When YMg2Zn9 (R-3m) is calculated with r²SCAN, the average partial charge on yttrium by Bader partitioning is 1.60 e, the average partial charge on magnesium by Bader partitioning is 1.56 e and the average partial charge on zinc by Bader partitioning is -0.52 e.
When KRh(SeO4)2 (R-3) is calculated with HSE06, the calculated direct gap Eg^dir is 3.90 eV and the calculated SOC-corrected band gap is 3.88 eV.
We ran r²SCAN on YbGa4 (I4/mmm) and found that its mean atomic volume is 19.4 Å3/atom. When it is measured, the volume is 20.07 Å³/atom (diffraction).
We ran r2SCAN+rVV10 on yellow-phase CsSnI3 (Pnma) and found that its NN Sn–I separation is 2.99 Å and its NN Cs–I separation is 3.87 Å.
We ran r²SCAN on MnFeB (Cmcm) and found that its average partial charge on manganese by Bader partitioning is 0.62 e, its average partial charge on iron by Bader partitioning is 0.05 e and its average partial charge on boron by Bader partitioning is -0.66 e.
When BaMn2O4(O2)2 (Fddd) is calculated with r²SCAN, the average partial charge on barium by Bader partitioning is 1.72 e, the average partial charge on manganese by Bader partitioning is 1.94 e and the average partial charge on oxygen by Bader partitioning is -0.70 e.
We ran r²SCAN on In2GaSn (P4/mmm) and found that its E_f is 0.12 eV per atom.
When C2H2CaO4 (P43212) is calculated with r2SCAN+rVV10, the energy spacing of the two uppermost valence bands is 0.00 eV.
When RbCeAgS3 (Cmcm) is calculated with r2SCAN+rVV10, the E above hull is 0.0 meV per atom, the E_coh per atom is 4.45 eV per atom and the mass per unit volume is 4.59 g cm⁻³.
When C14H16N6O2 (Cc) is calculated with r2SCAN+rVV10, the average Bader volume per C atom is 9.7 Å³, the average Bader volume per H atom is 6.0 Å³, the average Bader volume per O atom is 15.7 Å³ and the average Bader volume per N atom is 13.3 Å³.
We ran r²SCAN on SrYPt2Ga2 (P-3m1) and found that its density of states at the Fermi level with spin-orbit coupling is 0.44 per eV per atom.
When Ti5Rh4Ga (P4/mmm) is calculated with r²SCAN, the imaginary part of the interband dielectric function at 3 eV is 17 and the imaginary part of the interband dielectric function at 5 eV is 11.
We ran r²SCAN on CaRu4B4 (P4_2/n) and found that its plasma energy is 2.22 eV, its root mean square (RMS) electron velocity on the Fermi surface is 1.71 ×10⁵ m/s, its product of resistivity and mean free path is 19.0 ×10⁻¹⁶ Ω m², its minimum unscreened plasma frequency is 1.98 eV, its ωp,max is 2.62 eV and its resistivity–mean free path product along the best axis is 14.9 ×10⁻¹⁶ Ω m².
We ran r²SCAN on Sr3Ta2O8 (C2/c) and found that its elastic constant C11 is 129 GPa, its elastic constant C12 is 80.9 GPa, its elastic constant C13 is 55.2 GPa, its elastic constant C22 is 158 GPa, its elastic constant C23 is 81.4 GPa and its elastic constant C33 is 163 GPa.
We ran r2SCAN+rVV10 on Ba3Ce2UAs6 (C2/m) and found that its E_f is -1.42 eV per atom.
When ScMnCu4Zn2 (P4/mmm) is calculated with r²SCAN, the mean atomic volume is 13.6 Å3/atom.